{"formula": "HInO2", "sg": "Pmn21, orthorhombic", "case": "(100) facet, 6.5 Å film", "xc": "DFT (LDA)", "theoretical electronic band gap [eV]": 1.9, "lab value": "HInO2 (Pmn21): optical gap = 3.7 eV (at an unstated temperature, by diffuse reflectance, on a powder)"}